Simulation summary

With r2SCAN+D3(BJ), we obtain for ZrNbS4 in #10 an atomic volume of 20.8 A^3/atom.
With PET-MAD-S 1.6 (machine-learned potential), we obtain for Al5BNP3As2 in #6 an atomic volume of 17.7 A^3/atom.
With SevenNet-0 (machine-learned potential), we obtain for VMnAl2 in #123 (+3% isotropic strain within the (001) plane) an atomic volume of 13.9 A^3/atom.
Calculations on V4CuNi3 in #42 with PBEsol yield an atomic volume of 11.6 A^3/atom.
With MS-PBEl, we obtain for Hf2Zr4FeSn2 in #38 an atomic volume of 21.0 A^3/atom.
Calculations on KIF in I4/mmm with HSE06 yield an atomic volume of 28.5 A^3/atom.
With PBEsol, we obtain for Au3PSSe3 in #8 an atomic volume of 22.5 A^3/atom.
With r2SCAN+D3(BJ), we obtain for cinnabar-type HgO (-1.5% isotropic strain within the (10-10) plane) an atomic volume of 16.0 A^3/atom. As measured, unstrained HgO (Imm2) has a volume of 16.13 Å³/atom (diffraction).
Calculations on Ir4N in Pm-3m with TM yield an atomic volume of 13.1 A^3/atom.
With MACE-MPA-0 (machine-learned potential), we obtain for Ca2CdSbBi in Cmc21 an atomic volume of 30.6 A^3/atom.
Calculations on MnP-type ZrTe with r²SCAN yield an atomic volume of 24.8 A^3/atom. Measurements on ZrTe (Pnma) find a volume of 24.20 Å³/atom (293 K, diffraction).
With MS0, we obtain for Hf3ZrBi2As2 in P3m1 an atomic volume of 22.1 A^3/atom.
Calculations on BeTe in #216 (+2.4% [110] uniaxial strain) with GAM yield an atomic volume of 24.0 A^3/atom.
With PET-OMAD-S (machine-learned potential), we obtain for Sc2Nb6AsP3 in #38 an atomic volume of 16.4 A^3/atom.
With SOGGA, we obtain for SrMg5P4 in #164 an atomic volume of 20.8 A^3/atom.
Calculations on HgSnBi2 in #225 with PBEsol yield an atomic volume of 27.6 A^3/atom.